First-principles data

Task: estimate the r²SCAN result for VCl3 (R-3c).
Answer: V/N 21.3 Å3/atom
When VCl3 (R-3) is measured, the volume is 22.62 Å³/atom (diffraction).